DFT results

At the WC level, NbTiO4 in I-4m2 shows a largest spin moment on one atom of 0.365 μB. According to PBEsol, Nb6AsP5 in Imm2 (+0.8% uniaxial strain along [010]) has a theoretical band gap of 0.00 eV. At the PBE level, t-ZrO2 shows a lowest optical phonon at the zone centre (negative if imaginary) of 73.33 cm⁻¹, a mean electronic relative permittivity of 5.471, a long-wavelength refractive index (mean over directions) of 2.339 and a birefringence (extraordinary less ordinary index) of -0.160. As measured, it has an electronic permittivity of 4.9 (tetragonal, average over directions). As measured, ZrO2 (baddeleyite, P21/c) has a size of the birefringence of 0.07 (single crystal, at 589 nm). As measured, ZrO2 (tetragonal, P42/nmc) has a refractive index of 2.05 (film, visible region, approximate). At the PBEsol level, SrPbTiSnO6 in Pmmm shows a volume of 12.7 Å³ per atom. At the PBE+D3(BJ) level, Ti2SSe3 in P3m1 shows a density of 5.070 g/cm³, a mean distance to the nearest neighbour of 2.495 Å, a lattice constant a of 3.447 Å, a lattice constant c of 11.61 Å and a mean distance from the Ti site to its 6 nearest neighbours of 2.508 Å. At the PBE+D3(BJ) level, AlB2Sb3 in P-3m1 shows a density of states within about 0.4 eV of the Fermi level of 0.358 states/eV per atom. According to PBE, ordered Cs0.5Na0.5Cd4Sb3 in Pmmm (keeping the CsNaCd8Bi6 lattice) has a mean distance to the nearest neighbour of 3.091 Å and a mean distance from the Sb site to its first shell of neighbours of 3.008 Å. According to HSE06, a nanosheet of CrOCl has an ionization potential of 7.52 eV. At the PBEsol0 level, ordered NaCl0.8Br0.2 in R-3m ((0001) in-plane biaxial strain of -0.75%) shows a theoretical smallest direct gap of 6.122 eV. According to PBEsol, wurtzite AlAs in P6_3mc (keeping the GaAs lattice) has a shear modulus (Hill average) of 38.03 GPa, a Young's modulus (Hill average) of 97.74 GPa, an elastic constant C11 of 132.2 GPa, an elastic constant C12 of 54.27 GPa and an elastic constant C13 of 39.44 GPa. In the lab, unstrained AlAs (F-43m) shows a shear modulus of 44 GPa and a Young's modulus of 116 GPa. At the PBE level, MgNiF4 in Cmmm shows a volume of 11.4 Å³ per atom. According to GFN1-xTB (tight binding), Ti3VC2N2 in R3m (-4.5% biaxial strain in the (0001) plane) has a volume of 8.5 Å³ per atom. At the rev-vdW-DF2 level, AlB5P6 in Amm2 (P = 3 GPa) shows a volume of 15.6 Å³ per atom. According to PBE+D3, KO3Br in R3m has a volume of 17.6 Å³ per atom. Experimentally, KO3Br (R3m) has a volume of 16.95 Å³/atom (diffraction). According to PET-OMat-S (machine-learned potential), PbSnSTe in P4/mmm has a shear modulus (Hill average) of 21.88 GPa, a Young's modulus (Hill average) of 56.67 GPa, an elastic constant C11 of 76.31 GPa, an elastic constant C12 of 50.18 GPa, an elastic constant C13 of 13.60 GPa and an elastic constant C33 of 107.0 GPa. At the PBE level, ordered HfGe0.5Si0.5O4 in I-4 ((110) in-plane biaxial strain of +3%) (remark: doubtful) shows an energy relative to the unstrained cell of 19.55 meV/atom.